Calculated properties

Compound  Space group  System  Functional  Result  experimental value
tungsten pentoxide  Cmmm  (001) plane strained biaxially by +1%  DFT (LDA)  near-Fermi-level density of states (DOS, window half-width ≈ 0.2 eV) 0.267 states/eV per atom  -
Ti₂CN  R3̄m  at the lattice parameters of Hf₂CN  PW91  near-Fermi-level density of states (DOS, window half-width ≈ 0.2 eV) 0.446 states/eV per atom; average v_F 4.657 10⁵ m/s  -
HfCoGa  P6̄2m  (101̄0) plane strained biaxially by -3%  DFT-PBEsol  near-Fermi-level density of states (DOS, window half-width ≈ 0.2 eV) 0.693 states/eV per atom; E_strain 25.08 meV per atom; mean biaxial stress (tension positive) -9.480 GPa  -
L12 Ni3Fe  Pm-3m  -  DFT-PBEsol  near-Fermi-level density of states (DOS, window half-width ≈ 0.2 eV) 0.748 states/eV per atom; spin polarization near the Fermi level -58.92 %; maximum spin magnetic moment on a single atom 2.844 Bohr magnetons; direction-averaged Drude plasma frequency 5.933 eV; mean ρ_0 × λ over crystal directions 8.337 10⁻¹⁶ Ω m²  ordered moment 2.75 μB (for Fe, neutron diffraction)